Relaxed structures from a DFT study of Ag on Mg's site in MgAl2O4 (Fd-3m)

They can include metastable forms and reference structures, such as a clean host or a free molecule. Learned potentials proposed many of the starting structures, and made any amorphous part.

A periodic cell (AgAl52Mg25O104, charge -1), relaxed in r2SCAN:
182
Lattice="12.1271 4.0424 0 4.0424 0 12.1271 0 -12.1271 4.0424" pbc="T T T"
Mg 9.072 1.001 1.004
O 1.909 -2.145 1.909
O 9.975 -2.111 1.897
O 4.166 0.115 1.907
O 12.232 0.1 1.912
Al 2.021 -4.038 2.019
Al 8.072 -2.013 2.015
Al 6.056 0.005 2.021
Al 12.107 2.005 2.038
O 3.935 -4.154 2.129
O 6.165 -1.908 2.13
O 7.96 -0.11 2.135
O 10.167 2.086 2.153
Mg 7.073 -5.043 3.022
Mg 3.003 -0.98 3.002
Mg 11.099 -1.007 3.031
O 11.905 -5.84 3.82
O 6.174 -8.193 3.928
O 3.936 -5.947 3.931
O 2.133 -4.153 3.93
O 10.169 -4.105 3.907
O 7.959 -1.909 3.931
O 6.165 -0.109 3.936
Al 8.083 -8.083 4.039
Al 2.022 -6.062 4.04
Al 10.086 -6.044 4.021
Al 4.037 -4.035 4.036
Al 12.109 -4.02 4.022
Al 6.05 -2.015 4.037
O 11.992 2.087 3.977
O 8.178 -6.17 4.145
O 5.947 -3.926 4.146
O 4.138 -2.121 4.142
O 12.235 -2.114 4.148
Al 8.072 -0.004 4.051
Al 10.089 2.009 4.055
O 4.168 -10.215 4.152
O 1.91 -7.953 4.152
O 9.976 -7.972 4.151
O 1.91 0.112 4.17
O 9.977 0.095 4.167
O 8.174 1.9 4.171
Mg 5.067 -7.06 5.043
Ag 1.008 -11.114 5.053
Mg 9.083 -3.014 5.057
Mg 5.064 1.008 5.073
Mg 13.145 0.998 5.063
O 9.977 -6.177 5.946
O 4.149 -3.929 5.949
O 12.242 -3.912 5.948
O 5.947 -2.13 5.949
O 5.964 -10.211 5.955
O 8.178 -7.977 5.953
O 1.916 -6.157 5.954
O 8.183 0.101 5.966
O 9.98 1.898 5.972
Al 4.06 -10.085 6.08
Al 2.04 -8.063 6.08
Al 10.084 -8.103 6.079
Al 8.084 -6.063 6.057
Al 6.063 -4.04 6.059
Al 4.035 -2.017 6.056
Al 12.132 -2.02 6.061
Al 2.02 0 6.061
Al 10.101 -0.005 6.07
O 3.978 -8.146 6.196
O 6.176 -5.945 6.171
O 7.972 -4.151 6.163
O 2.129 -1.913 6.177
O 10.22 -1.91 6.171
O 3.932 -0.111 6.176
O 12.018 -0.112 6.178
O 2.241 -9.883 6.283
O 11.904 -8.304 6.283
Mg 11.153 -5.089 7.035
Mg 7.072 -9.094 7.089
Mg 3.038 -5.051 7.08
Mg 7.074 -1.026 7.082
O 3.978 -9.971 8.02
O 10.167 -8.218 8.019
O 2.154 -8.148 8.02
O 7.975 -5.952 7.968
O 6.18 -4.15 7.965
O 3.933 -1.913 7.969
O 12.026 -1.907 7.973
O 10.223 -0.116 7.974
Al 2.04 -10.088 8.103
Al 4.056 -8.068 8.099
Al 12.108 -8.103 8.102
Al 6.07 -6.054 8.088
Al 8.101 -4.05 8.069
Al 10.12 -2.036 8.074
Al 4.041 0.002 8.085
Al 12.13 0.002 8.083
Al 14.153 2.028 8.089
O 5.97 -7.957 8.212
O 4.167 -6.151 8.208
O 12.241 -6.178 8.211
O 10.019 -3.953 8.17
O 8.215 -2.149 8.174
O 5.954 0.109 8.182
O 14.043 0.118 8.197
O 12.239 1.915 8.195
Mg 9.079 -7.067 9.106
Mg 5.048 -3.043 9.079
Mg 13.132 -3.017 9.109
Mg 9.109 1.017 9.08
O 4.164 -7.953 10.014
O 12.234 -7.979 10.009
O 5.964 -6.158 10.005
O 14.041 -6.171 10.01
O 8.213 -3.951 9.973
O 10.015 -2.15 9.975
O 4.152 0.113 9.977
O 12.24 0.118 9.993
O 14.046 1.927 10.003
Al 8.077 -10.108 10.117
Al 6.068 -8.073 10.117
Al 12.127 -6.067 10.103
Al 4.046 -6.049 10.111
Al 10.114 -4.055 10.088
Al 8.1 -2.036 10.088
Al 6.08 -0.016 10.086
Al 14.152 0.015 10.109
Al 12.131 2.03 10.106
O 6.174 -9.989 10.228
O 7.973 -8.192 10.23
O 10.215 -5.96 10.217
O 12.017 -4.156 10.213
O 3.932 -4.143 10.216
O 6.198 -1.955 10.168
O 14.257 -1.894 10.215
O 8.02 -0.133 10.169
O 10.219 2.132 10.21
Mg 3.03 -9.077 11.116
Mg 11.108 -9.101 11.115
Mg 7.09 -5.041 11.116
Mg 11.107 -1.008 11.098
Mg 15.186 3.063 11.144
O 6.283 -0.218 11.905
O 7.972 -9.994 12.023
O 6.173 -8.188 12.023
O 14.257 -8.195 12.012
O 12.01 -5.953 12.011
O 3.926 -5.937 12.014
O 10.214 -4.159 12.008
O 8.02 -1.955 11.99
O 14.251 -0.101 12.014
O 12.011 2.133 12.012
Al 6.06 -10.102 12.133
Al 8.079 -8.087 12.138
Al 10.105 -6.066 12.125
Al 4.039 -4.033 12.128
Al 12.119 -4.036 12.118
Al 6.081 -2.036 12.109
Al 14.138 -2.007 12.12
Al 8.102 -0.015 12.107
O 4.148 -10.211 12.224
O 9.991 -7.978 12.241
O 8.194 -6.175 12.242
O 5.956 -3.94 12.235
O 14.023 -3.912 12.219
O 4.154 -2.143 12.24
O 12.222 -2.119 12.225
O 10.006 0.111 12.232
Mg 5.057 -7.051 13.124
Mg 13.125 -7.08 13.121
Mg 9.108 -3.044 13.14
O 5.948 -10.217 14.022
O 9.993 -6.175 14.039
O 12.216 -3.916 14.021
Al 4.022 -10.086 14.128
O 8.184 -7.982 14.05
Al 14.133 -4.025 14.133
O 3.908 -8.145 14.211
Al 10.099 -8.088 14.151
Al 8.082 -6.067 14.153
O 14.211 -5.928 14.21
O 12.011 -8.192 14.253
O 6.176 -5.946 14.256
Mg 7.044 -9.122 15.186
Al 10.103 -10.104 16.167

A periodic cell (AgAl52Mg25O104, charge +1, atomic moments summing to 1.8 μB), relaxed in r2SCAN:
182
Lattice="12.1271 4.0424 0 4.0424 0 12.1271 0 -12.1271 4.0424" pbc="T T T"
Al 6.073 2.025 -0.001
Mg 9.096 1.01 1.008
O 1.91 -2.133 1.911
O 9.995 -2.132 1.909
O 4.167 0.111 1.919
O 12.239 0.096 1.914
Al 2.027 -4.057 2.03
Al 8.086 -2.02 2.021
Al 6.082 -0.004 2.031
Al 12.131 1.972 2.022
O 3.931 -4.155 2.133
O 6.177 -1.908 2.132
O 7.985 -0.109 2.136
O 10.223 2.138 2.129
Mg 7.063 -5.046 3.023
Mg 3.031 -1.005 3.034
Mg 11.113 -1.021 3.033
O 11.911 -5.941 3.82
O 6.166 -8.198 3.934
O 3.93 -5.96 3.936
O 2.128 -4.157 3.935
O 10.202 -4.148 3.92
O 7.978 -1.909 3.932
O 6.185 -0.11 3.937
O 12.023 2.139 3.93
Al 8.068 -8.09 4.035
Al 2.026 -6.068 4.042
Al 10.044 -6.061 4.006
Al 4.042 -4.044 4.045
Al 12.114 -4.017 4.028
Al 6.065 -2.022 4.043
Al 8.094 0 4.045
Al 10.108 2.02 4.047
O 9.981 -7.974 4.148
O 10.008 0.113 4.149
O 4.154 -10.219 4.171
O 1.903 -8.001 4.165
O 8.17 -6.175 4.15
O 5.951 -3.931 4.152
O 4.151 -2.132 4.151
O 12.24 -2.135 4.156
O 1.915 0.112 4.169
O 8.206 1.916 4.152
Ag 1.013 -11.038 5.054
Mg 5.06 -7.068 5.055
Mg 9.091 -3.029 5.054
Mg 5.075 0.999 5.074
Mg 13.142 1.007 5.057
O 9.994 -6.177 5.936
O 12.246 -3.957 5.946
O 5.977 -10.218 5.959
O 8.18 -7.971 5.952
O 1.912 -6.175 5.955
O 4.151 -3.934 5.953
O 5.953 -2.131 5.952
O 8.204 0.112 5.952
O 10.007 1.915 5.952
Al 4.104 -10.102 6.102
Al 2.037 -8.058 6.083
Al 10.055 -8.08 6.055
Al 8.074 -6.053 6.066
Al 6.062 -4.039 6.064
Al 4.041 -2.026 6.061
Al 12.125 -2.023 6.069
Al 2.025 -0.007 6.079
Al 10.113 0 6.063
Al 8.095 2.024 6.066
O 3.949 -8.187 6.189
O 11.982 -8.232 6.214
O 6.172 -5.948 6.178
O 7.975 -4.148 6.174
O 2.129 -1.914 6.175
O 10.219 -1.915 6.171
O 3.932 -0.116 6.172
O 12.021 -0.114 6.173
O 2.239 -9.977 6.288
Mg 7.077 -9.091 7.09
Mg 3.035 -5.052 7.078
Mg 11.111 -5.059 7.079
Mg 7.082 -1.014 7.062
O 3.977 -9.982 8.021
O 2.144 -8.186 7.995
O 10.225 -8.188 7.967
O 7.98 -5.949 7.975
O 6.177 -4.147 7.976
O 3.934 -1.916 7.973
O 12.018 -1.916 7.974
O 10.219 -0.111 7.972
Al 4.06 -8.075 8.104
Al 12.136 -8.078 8.139
Al 6.068 -6.056 8.091
Al 8.084 -4.037 8.086
Al 10.107 -2.019 8.085
Al 4.039 -0.011 8.07
Al 12.131 -0.002 8.086
Al 14.15 2.016 8.088
Al 2.056 -10.1 8.151
O 5.965 -7.964 8.203
O 4.158 -6.167 8.199
O 12.251 -6.174 8.199
O 9.994 -3.929 8.195
O 8.193 -2.124 8.198
O 5.957 0.109 8.177
O 14.041 0.109 8.196
O 12.239 1.909 8.197
Mg 9.095 -7.069 9.097
Mg 5.052 -3.034 9.093
Mg 13.137 -3.023 9.104
Mg 9.1 1.009 9.093
O 4.161 -7.965 10.006
O 12.235 -7.972 10.015
O 5.96 -6.168 10.001
O 14.037 -6.174 10.022
O 8.19 -3.924 9.999
O 9.993 -2.123 9.999
O 4.15 0.108 9.979
O 12.241 0.11 9.995
O 14.041 1.912 9.999
Al 6.072 -8.079 10.11
Al 4.047 -6.059 10.109
Al 12.121 -6.054 10.116
Al 10.102 -4.037 10.107
Al 8.089 -2.02 10.105
Al 6.057 0.003 10.053
Al 14.151 0.003 10.107
Al 12.129 2.019 10.106
O 6.188 -9.991 10.216
O 7.984 -8.194 10.219
O 10.212 -5.948 10.214
O 3.937 -4.149 10.22
O 12.013 -4.147 10.215
O 6.172 -1.906 10.221
O 14.262 -1.905 10.217
O 7.969 -0.103 10.227
O 10.214 2.127 10.219
Mg 3.033 -9.08 11.117
Mg 11.114 -9.099 11.129
Mg 7.082 -5.057 11.117
Mg 11.125 -1.01 11.113
Mg 15.162 3.036 11.118
O 7.981 -9.998 12.02
O 6.178 -8.196 12.019
O 14.257 -8.201 12.019
O 3.932 -5.953 12.018
O 12.005 -5.946 12.015
O 10.209 -4.148 12.016
O 7.971 -1.904 12.024
O 6.21 -0.15 11.977
O 14.261 -0.107 12.02
O 12.019 2.131 12.018
Al 6.072 -10.101 12.116
Al 8.088 -8.086 12.13
Al 10.099 -6.061 12.128
Al 4.038 -4.053 12.124
Al 12.12 -4.035 12.126
Al 6.064 -2.071 12.13
Al 14.146 -2.018 12.125
Al 8.137 0.005 12.139
O 4.155 -10.22 12.212
O 9.996 -7.974 12.24
O 8.193 -6.176 12.241
O 5.955 -3.946 12.242
O 14.033 -3.924 12.229
O 4.158 -2.132 12.244
O 12.236 -2.125 12.237
O 10.014 0.112 12.241
Mg 5.057 -7.072 13.13
Mg 13.114 -7.085 13.117
Mg 9.097 -3.032 13.146
O 5.94 -10.221 14.036
O 8.192 -7.979 14.041
O 9.992 -6.176 14.04
O 12.227 -3.926 14.034
Al 4.01 -10.104 14.084
Al 10.101 -8.087 14.147
Al 14.133 -4.038 14.131
O 3.923 -8.189 14.242
Al 8.085 -6.069 14.151
O 14.217 -5.943 14.214
O 12.01 -8.198 14.257
O 6.172 -5.964 14.264
Mg 7.076 -9.105 15.157

A periodic cell (AgAl52Mg25O104, atomic moments summing to 0.9 μB), relaxed in r2SCAN with forces of up to 0.12 eV/Å left:
182
Lattice="12.1271 4.0424 0 4.0424 0 12.1271 0 -12.1271 4.0424" pbc="T T T"
Mg 9.087 1.012 1.011
O 1.905 -2.109 1.907
O 9.994 -2.124 1.909
O 4.171 0.108 1.906
O 12.235 0.117 1.915
Al 2.019 -4.033 2.024
Al 8.084 -2.017 2.022
Al 6.073 -0.003 2.024
Al 12.114 2.016 2.036
O 3.927 -4.148 2.13
O 6.176 -1.91 2.131
O 7.978 -0.111 2.137
O 10.195 2.123 2.147
Mg 7.066 -5.044 3.022
Mg 3.028 -0.987 3.029
Mg 11.114 -1.009 3.033
O 11.914 -5.927 3.829
O 6.172 -8.194 3.931
O 3.928 -5.952 3.931
O 2.127 -4.152 3.93
O 10.198 -4.142 3.917
O 7.974 -1.913 3.935
O 6.176 -0.113 3.936
Al 6.072 -10.102 4.042
Al 8.076 -8.086 4.039
Al 2.021 -6.069 4.041
Al 10.061 -6.063 4.019
Al 4.037 -4.038 4.04
Al 12.118 -4.034 4.029
Al 6.06 -2.021 4.04
Al 8.084 -0.005 4.048
O 12.002 2.123 3.953
O 8.171 -6.173 4.147
O 5.947 -3.931 4.149
O 4.147 -2.127 4.148
O 12.238 -2.133 4.15
Al 10.092 2.017 4.059
O 4.172 -10.213 4.157
O 1.908 -7.991 4.156
O 9.976 -7.975 4.157
O 1.904 0.11 4.172
O 9.995 0.106 4.159
O 8.187 1.903 4.165
Mg 5.057 -7.068 5.048
Ag 1.011 -11.136 5.053
Mg 9.093 -3.031 5.053
Mg 5.071 1 5.074
Mg 13.14 1.008 5.057
O 9.975 -6.17 5.948
O 4.147 -3.931 5.95
O 12.246 -3.95 5.945
O 5.95 -2.131 5.95
O 5.976 -10.217 5.959
O 8.17 -7.971 5.956
O 1.916 -6.176 5.953
O 8.198 0.104 5.959
O 9.994 1.901 5.967
Al 4.088 -10.105 6.088
Al 2.037 -8.077 6.076
Al 10.055 -8.082 6.089
Al 8.072 -6.057 6.061
Al 6.059 -4.039 6.062
Al 4.038 -2.022 6.06
Al 12.132 -2.03 6.062
Al 10.111 -0.007 6.066
Al 8.085 2.021 6.072
Al 14.148 4.037 6.072
O 3.956 -8.181 6.19
O 6.167 -5.946 6.174
O 7.97 -4.149 6.168
O 2.128 -1.915 6.176
O 10.225 -1.919 6.169
O 3.931 -0.116 6.173
O 12.025 -0.118 6.171
O 2.237 -9.965 6.279
O 11.905 -8.218 6.286
Mg 7.073 -9.093 7.095
Mg 3.035 -5.053 7.076
Mg 11.125 -5.074 7.065
Mg 7.082 -1.022 7.068
O 3.976 -9.983 8.019
O 2.147 -8.18 7.997
O 10.17 -8.205 8.02
O 7.972 -5.948 7.972
O 6.175 -4.147 7.972
O 3.934 -1.915 7.97
O 12.027 -1.917 7.971
O 10.228 -0.119 7.969
Al 2.044 -10.104 8.13
Al 4.056 -8.075 8.101
Al 12.101 -8.082 8.135
Al 6.065 -6.054 8.088
Al 8.091 -4.044 8.077
Al 10.116 -2.031 8.078
Al 4.043 -0.007 8.076
Al 12.134 -0.003 8.082
Al 14.152 2.021 8.087
O 5.963 -7.96 8.207
O 4.157 -6.162 8.203
O 12.241 -6.17 8.215
O 10.005 -3.943 8.186
O 8.207 -2.14 8.18
O 5.959 0.111 8.171
O 14.044 0.111 8.197
O 12.239 1.91 8.195
Mg 9.075 -7.058 9.114
Mg 5.053 -3.032 9.089
Mg 13.141 -3.026 9.105
Mg 9.118 1.018 9.074
O 4.159 -7.959 10.009
O 12.232 -7.972 10.022
O 5.958 -6.161 10.003
O 14.041 -6.175 10.019
O 8.201 -3.937 9.989
O 10.011 -2.14 9.986
O 4.16 0.106 9.977
O 12.243 0.113 9.993
O 14.042 1.919 9.999
Al 6.068 -8.076 10.114
Al 4.046 -6.052 10.113
Al 12.126 -6.057 10.116
Al 10.11 -4.045 10.1
Al 8.103 -2.027 10.089
Al 6.091 0 10.057
Al 14.152 0.01 10.109
Al 12.13 2.024 10.105
O 6.179 -9.99 10.22
O 7.974 -8.191 10.227
O 10.215 -5.95 10.221
O 3.936 -4.14 10.223
O 12.019 -4.149 10.219
O 6.192 -1.922 10.194
O 14.261 -1.899 10.219
O 8.022 -0.122 10.172
O 10.219 2.133 10.214
Mg 3.033 -9.082 11.118
Mg 11.108 -9.099 11.125
Mg 7.078 -5.043 11.119
Mg 11.123 -1.012 11.105
Mg 15.164 3.054 11.122
O 6.286 -0.136 11.906
O 7.977 -9.992 12.02
O 6.172 -8.189 12.02
O 14.258 -8.2 12.018
O 3.934 -5.939 12.022
O 12.009 -5.947 12.018
O 10.212 -4.149 12.016
O 7.997 -1.921 12.001
O 14.26 -0.098 12.02
O 12.017 2.134 12.015
Al 6.066 -10.099 12.121
Al 8.081 -8.083 12.134
Al 10.101 -6.06 12.13
Al 4.042 -4.029 12.13
Al 12.123 -4.035 12.126
Al 6.079 -2.027 12.115
Al 14.149 -2.011 12.127
Al 8.135 0.001 12.103
O 4.152 -10.219 12.217
O 9.992 -7.973 12.241
O 8.19 -6.17 12.24
O 5.954 -3.925 12.24
O 14.034 -3.919 12.228
O 4.159 -2.107 12.245
O 12.237 -2.123 12.236
O 10.021 0.113 12.235
Mg 5.054 -7.066 13.134
Mg 13.121 -7.083 13.119
Mg 9.099 -3.032 13.142
O 5.951 -10.215 14.021
O 8.188 -7.976 14.043
O 9.989 -6.171 14.04
O 12.229 -3.922 14.032
Al 4.022 -10.108 14.104
Al 8.08 -6.064 14.15
Al 14.137 -4.036 14.134
O 3.921 -8.184 14.238
Al 10.1 -8.084 14.15
O 14.22 -5.942 14.217
O 12.012 -8.194 14.255
O 6.17 -5.948 14.26
Mg 7.07 -9.115 15.164

A periodic cell (AgAl52Mg25O104, charge +2, atomic moments summing to 2.8 μB), relaxed in r2SCAN:
182
Lattice="12.1271 4.0424 0 4.0424 0 12.1271 0 -12.1271 4.0424" pbc="T T T"
Mg 9.094 1.002 1.003
O 1.907 -2.132 1.903
O 10.004 -2.143 1.917
O 4.151 0.113 1.904
O 12.24 0.088 1.907
Al 2.031 -4.062 2.027
Al 8.09 -2.027 2.025
Al 6.085 -0.01 2.028
Al 12.128 1.95 2.021
O 3.932 -4.153 2.131
O 6.178 -1.911 2.131
O 7.986 -0.115 2.133
O 10.224 2.135 2.126
Mg 7.06 -5.05 3.029
Mg 3.036 -1.015 3.036
Mg 11.109 -1.013 3.033
O 6.166 -8.199 3.935
O 3.93 -5.954 3.935
O 11.967 -5.902 3.884
O 10.221 -4.158 3.937
O 2.13 -4.145 3.931
O 7.98 -1.911 3.933
O 6.179 -0.108 3.928
O 12.024 2.136 3.926
Al 8.068 -8.09 4.035
Al 10.036 -6.062 4.043
Al 2.03 -6.046 4.039
Al 4.046 -4.04 4.044
Al 12.126 -3.973 4.043
Al 6.067 -2.023 4.044
Al 8.092 -0.001 4.042
Al 10.104 2.015 4.049
O 1.904 0.116 4.15
O 10.005 0.117 4.149
O 8.206 1.916 4.146
O 4.151 -10.225 4.158
O 1.905 -7.977 4.162
O 10 -7.967 4.16
O 8.175 -6.175 4.156
O 5.952 -3.931 4.154
O 4.154 -2.13 4.152
O 12.241 -2.113 4.158
Ag 1.013 -11.119 5.05
Mg 5.057 -7.067 5.049
Mg 9.09 -3.028 5.061
Mg 5.06 1.002 5.055
Mg 13.143 1.008 5.062
O 9.998 -6.179 5.949
O 8.201 0.114 5.948
O 5.973 -10.221 5.95
O 8.177 -7.972 5.952
O 1.91 -6.153 5.954
O 4.152 -3.927 5.953
O 12.243 -3.933 5.95
O 5.954 -2.13 5.952
O 10.004 1.919 5.95
Al 4.112 -10.108 6.064
Al 10.037 -8.085 6.065
Al 2.022 -8.015 6.067
Al 8.066 -6.055 6.073
Al 6.061 -4.038 6.064
Al 4.044 -2.022 6.062
Al 12.119 -2.001 6.075
Al 2.026 -0.009 6.082
Al 10.108 0.004 6.066
Al 8.09 2.023 6.059
O 2.18 -9.946 6.224
O 3.927 -8.202 6.17
O 11.968 -8.246 6.223
O 6.168 -5.951 6.178
O 7.975 -4.153 6.178
O 2.13 -1.908 6.175
O 10.216 -1.91 6.174
O 3.929 -0.109 6.168
O 12.017 -0.103 6.178
Mg 7.075 -9.098 7.082
Mg 3.036 -5.039 7.079
Mg 11.11 -5.046 7.081
Mg 7.083 -1.013 7.06
O 3.928 -10.003 7.968
O 2.127 -8.202 7.971
O 10.222 -8.191 7.969
O 7.973 -5.955 7.976
O 6.173 -4.154 7.976
O 3.935 -1.91 7.976
O 12.016 -1.912 7.977
O 10.216 -0.109 7.975
Al 4.048 -8.081 8.089
Al 6.059 -6.064 8.085
Al 8.081 -4.041 8.089
Al 10.104 -2.017 8.088
Al 4.038 -0.01 8.068
Al 12.129 0.003 8.091
Al 14.149 2.018 8.089
Al 2.021 -10.106 8.154
Al 12.126 -8.085 8.155
O 5.947 -7.98 8.187
O 4.145 -6.18 8.189
O 12.241 -6.179 8.194
O 9.992 -3.929 8.2
O 8.19 -2.126 8.201
O 5.955 0.11 8.174
O 14.04 0.112 8.198
O 12.24 1.912 8.201
Mg 9.091 -7.069 9.102
Mg 5.047 -3.039 9.09
Mg 13.132 -3.026 9.101
Mg 9.101 1.016 9.09
O 4.147 -7.983 9.987
O 12.238 -7.973 10.016
O 5.949 -6.181 9.991
O 14.034 -6.177 10.015
O 8.188 -3.93 10.002
O 9.992 -2.127 10.003
Al 6.068 -0.003 10.035
O 4.162 0.114 9.999
O 12.241 0.109 9.999
O 14.041 1.909 9.999
Al 6.063 -8.087 10.101
Al 4.04 -6.07 10.102
Al 12.117 -6.056 10.125
Al 10.104 -4.041 10.111
Al 8.092 -2.029 10.101
Al 14.148 -0.003 10.106
Al 12.131 2.019 10.106
O 6.178 -9.995 10.206
O 7.974 -8.196 10.213
O 10.216 -5.952 10.217
O 3.935 -4.158 10.217
O 12.018 -4.153 10.219
O 6.17 -1.908 10.221
O 14.26 -1.916 10.218
O 7.972 -0.108 10.222
O 10.217 2.129 10.218
Mg 3.033 -9.09 11.117
Mg 11.114 -9.1 11.132
Mg 7.077 -5.071 11.109
Mg 11.133 -1.02 11.115
Mg 15.156 3.028 11.114
O 7.975 -9.998 12.014
O 6.171 -8.201 12.013
O 14.261 -8.194 12.025
O 3.931 -5.967 12.014
O 12.014 -5.952 12.024
O 10.217 -4.153 12.019
O 7.971 -1.909 12.022
O 6.226 -0.165 11.966
O 14.263 -0.117 12.02
O 12.025 2.134 12.019
Al 6.074 -10.101 12.107
Al 8.086 -8.085 12.126
Al 10.101 -6.066 12.132
Al 4.037 -4.066 12.118
Al 12.127 -4.044 12.133
Al 6.066 -2.095 12.124
Al 14.15 -2.029 12.129
Al 8.157 -0.005 12.126
Al 10.124 2.025 12.118
O 4.158 -10.221 12.221
O 9.995 -7.976 12.24
O 8.192 -6.177 12.239
O 5.953 -3.957 12.238
O 14.044 -3.942 12.245
O 4.159 -2.133 12.242
O 12.244 -2.138 12.243
O 10.019 0.11 12.239
Mg 5.062 -7.075 13.132
Mg 13.13 -7.08 13.136
Mg 9.103 -3.038 13.145
O 5.95 -10.224 14.042
O 8.192 -7.977 14.038
O 9.992 -6.176 14.041
O 12.242 -3.94 14.047
Al 4.043 -10.107 14.081
Al 10.103 -8.085 14.146
Al 8.086 -6.067 14.148
Al 14.143 -4.042 14.144
O 3.938 -8.202 14.265
O 12.017 -8.194 14.263
O 6.172 -5.962 14.262
O 14.265 -5.96 14.265
Mg 7.077 -9.092 15.157

A periodic cell (AgAl24Mg11O48, charge +2, net moment 3 μB), relaxed in HSE06 with forces of up to 0.14 eV/Å left:
84
Lattice="-8.0847 -4.0424 4.0424 -4.0424 4.0424 8.0847 -4.0424 8.0847 -4.0424" pbc="T T T"
Al -4.039 5.983 -2.023
O -5.938 6.178 -1.92
O -9.953 3.887 -0.15
O -4.137 6.184 -0.127
O -5.936 7.977 -0.123
Al -2.093 2.011 0.001
Al -8.009 4.046 -0.001
Al -6.047 6.066 -0.009
O -3.949 1.902 0.116
O -6.15 4.162 0.104
O -7.967 5.953 0.106
Mg -7.066 1.009 1.015
Ag -11.119 5.046 1.004
Mg -7.078 9.099 0.999
O -3.95 0.109 1.91
O -10.219 1.895 1.904
O -2.124 1.9 1.903
O -7.975 4.164 1.897
O -6.148 5.957 1.894
Al -2.093 -0.001 2.016
Al -4.054 2.023 2.024
Al -6.045 4.041 2.021
Al -8.009 6.061 2.013
O -8.189 -0.127 2.14
O -5.957 2.14 2.129
O -4.146 3.926 2.121
O -8.205 7.96 2.121
O -12.272 3.887 2.17
O -9.963 6.214 2.16
Mg -5.061 -1.008 3.03
Mg -9.096 3.039 3.027
Mg -5.04 7.063 3.03
O -8.23 -1.87 3.893
O -9.983 -0.127 3.933
O -4.153 2.134 3.927
O -5.945 3.945 3.922
O -8.21 6.159 3.912
O -10.002 7.96 3.917
Al -8.081 0.079 4.041
Al -6.059 2.045 4.032
Al -4.041 4.037 4.023
Al -8.089 8.06 4.033
Al -12.123 4.046 4.114
O -10.225 4.164 4.147
Al -10.109 6.061 4.114
O -6.181 0.117 4.154
O -7.972 1.937 4.15
O -12.016 5.953 4.156
O -6.178 8.16 4.156
O -7.968 9.98 4.155
Mg -7.073 5.044 5.049
Mg -11.123 9.099 5.045
Mg -11.108 1.009 5.057
O -7.968 0.118 5.942
O -6.177 1.934 5.946
O -7.967 8.16 5.944
O -12.018 4.162 5.973
O -3.92 4.152 5.955
O -10.228 5.957 5.975
Al -6.068 0.078 6.054
Al -8.09 2.045 6.063
Al -10.101 4.041 6.078
Al -12.131 6.066 6.075
Al -6.056 8.057 6.067
O -9.993 2.14 6.165
O -8.201 3.946 6.178
O -14.042 6.177 6.184
O -5.937 6.155 6.186
O -12.245 7.977 6.186
Mg -9.093 -1.008 7.061
Mg -5.051 3.032 7.071
Mg -9.092 7.063 7.082
O -8.195 2.134 7.97
O -10.001 3.926 7.977
O -12.249 6.184 7.986
Al -10.098 2.023 8.068
Al -8.099 4.037 8.081
Al -14.146 5.984 8.084
O -10.213 0.109 8.173
O -12.006 1.902 8.174
O -6.168 4.152 8.202
Al -10.107 -0.001 10.029
O -10.22 1.899 9.998
Al -12.121 2.011 10.03

A periodic cell (AgAl24Mg11O48, charge +1, net moment 2 μB), relaxed in HSE06:
84
Lattice="-8.0847 -4.0424 4.0424 -4.0424 4.0424 8.0847 -4.0424 8.0847 -4.0424" pbc="T T T"
Al -4.035 6.022 -2.024
O -5.942 6.187 -1.913
O -9.97 3.913 -0.143
O -4.14 6.195 -0.121
O -5.935 7.989 -0.122
Al -2.081 2.011 -0.032
Al -8.025 4.056 0.007
Al -6.049 6.076 -0.001
O -3.951 1.897 0.106
O -6.15 4.164 0.105
O -7.963 5.958 0.118
Mg -7.074 1.008 1.006
Ag -11.114 5.134 1.008
Mg -7.071 9.102 1.007
O -3.949 0.1 1.906
O -10.217 1.917 1.906
O -2.134 1.898 1.892
O -7.956 4.157 1.909
O -6.148 5.956 1.904
Al -2.077 0.003 2.008
Al -4.054 2.014 2.015
Al -6.048 4.034 2.021
Al -8.024 6.07 2.048
O -8.202 -0.116 2.119
O -5.957 2.124 2.127
O -4.149 3.92 2.118
O -8.178 7.982 2.14
O -12.265 3.913 2.154
O -9.89 6.187 2.233
Mg -5.06 -1.024 3.026
Mg -9.094 3.044 3.029
Mg -5.049 7.073 3.037
O -8.295 -1.918 3.827
O -10.003 -0.116 3.92
O -4.154 2.117 3.921
O -5.948 3.92 3.922
O -9.983 7.982 3.945
Al -8.095 0.026 4.027
Al -6.064 2.014 4.035
Al -4.046 4.026 4.022
O -8.159 6.187 3.964
Al -8.076 8.081 4.047
O -7.976 1.908 4.147
Al -12.115 4.056 4.098
Al -10.074 6.07 4.098
O -6.183 0.083 4.157
O -10.213 4.157 4.168
O -12.005 5.958 4.16
O -6.167 8.198 4.15
O -7.965 10.001 4.157
Mg -11.116 1.008 5.049
Mg -7.073 5.023 5.05
Mg -11.115 9.103 5.052
O -7.965 0.083 5.94
O -6.174 1.908 5.949
O -3.934 4.141 5.931
O -12.017 4.164 5.972
O -10.218 5.956 5.975
O -7.972 8.198 5.956
Al -6.049 0.027 6.074
Al -8.087 2.014 6.059
Al -10.101 4.034 6.075
Al -12.124 6.076 6.073
O -5.983 6.178 6.14
Al -6.065 8.076 6.057
O -9.995 2.124 6.166
O -8.2 3.92 6.174
O -14.036 6.186 6.18
O -12.244 7.989 6.187
Mg -9.096 -1.024 7.063
Mg -5.051 3.033 7.072
Mg -9.086 7.073 7.074
O -8.202 2.117 7.968
O -10.004 3.92 7.973
O -12.244 6.195 7.982
Al -10.108 2.014 8.069
Al -8.1 4.026 8.077
Al -14.147 6.022 8.087
O -10.217 0.1 8.173
O -12.017 1.897 8.171
O -6.19 4.141 8.189
Al -10.115 0.003 10.045
O -10.23 1.898 9.988
Al -12.154 2.011 10.041
